Computed values

Compound	Space group	Case	Theory	Remark	Theoretical band gap [eV]	experimental value
BeSe	P63/mmc	-	M11	-	5.68	BeSe (F-43m): band gap 4.2 eV
cubic boron nitride	-	uniaxial [111] strain of +2.4%	DFT-r2SCAN	-	4.91	unstrained BN (cubic, F-43m): band gap 6.0 eV
TiSi2-type RuAl2	-	-	DFT-HSE06	-	0.61	band gap 0.3 eV (polycrystal, 95% dense, Arrhenius fit of resistivity above 500 K)
orthorhombic rubidium gold iodide Rb3AuI2	No. 71	-	DD-r²SCANH	-	5.19	-
trigonal ZrSSe	No. 156	under biaxial strain of +3% in the (0001) plane, other dimensions fixed	HSE12s	-	1.58	ZrSSe (P-3m1): band gap 1.46 eV (single crystal, n-type, approximate)
tetragonal sodium niobate	No. 99	-	DFT-HSE06	-	3.14	NaNbO3 (Pbcm): band gap 3.4 eV (photoconductivity)
orthorhombic Cs2PbBrI3	No. 71	under biaxial strain of +1.6% in the (001) plane	MGGAC	-	2.60	-
orthorhombic potassium palladium oxide K2PdO2	No. 71	-	DFT-HSE06	-	3.30	-
trigonal Sr2CoZnO2Se2	No. 156	uniaxial [11-20] strain of -1.5%	LC-ωPBE	not the ground state	7.30	-
hcp cobalt	-	-	rMS-RPBEl	-	0.00	band gap 0 eV (a metal, no gap)
orthorhombic silicon disulfide	-	-1.5% [100] uniaxial strain, lateral dimensions fixed	DD-RSH-CAM	doubtful: the k-points may have missed a band edge, or a crossing of bands	5.07	-
tetragonal Sr2Ag2SiGe	No. 99	-	HISS	-	0.00	-
tetragonal GaAl3As2Sb2	No. 115	-	DFT-HSE06	-	1.52	-
triclinic intermetallic V2AlZn2	No. 1	-	optB88-vdW	-	0.00	-
RaAuSF	P4/nmm	-	DFT-HSE06	-	1.26	-
Mg2Sc2Ni	Fmmm	-	HSE12s	-	0.00	-
Ba2ZrSnN4	I-4	-	DFT-HSE06	-	3.09	-
tetragonal yttrium iridium cobalt silicide YIrCoSi2	No. 119	-	DFT-PBEsol	-	0.00	-
MAX-phase Zr2InN	-	under biaxial strain of +0.75% in the (0001) plane	DFT-HSE06	-	0.00	-
Pb3Hf2O7	I4/mmm	on the lattice of Ba3Hf2O7	DFT-HSE06	-	3.01	-
cubic intermetallic YZn4Ag	No. 216	-	DFT-r2SCAN	-	0.00	-
hexagonal intermetallic InYAl	No. 194	-	DFT-HSE06	-	0.00	-
monoclinic Sc3SbS3	No. 8	-	DFT-HSE06	-	1.61	-
tetragonal Ba2Cu2CoO2Se2	No. 139	-	DFT-HSE06	-	0.00	-
hexagonal Sc3In	No. 194	-	HSE12s	-	0.00	-
tetragonal intermetallic Fe6Pt4NiPd	No. 139	-	optPBE-vdW	-	0.00	-
monoclinic Mg2Zn2Se3Te	No. 6	-	DFT-HSE06	-	2.41	-
tetragonal indium gallium aluminum phosphide InGa2AlP4	No. 111	under biaxial strain of +1% in the (001) plane, other dimensions fixed	DFT-HSE06	-	2.13	-
monoclinic intermetallic SrLaPt4	No. 12	-	HISS	-	0.00	-
hexagonal Ti6Si2C	No. 189	-	r²SCAN+SOC	-	0.00	-
tetragonal intermetallic TaVSn2	No. 107	-	MS-B86bl	-	0.00	-
monoclinic Ba2O8IBr3	No. 5	-	DFT-HSE06	-	2.95	-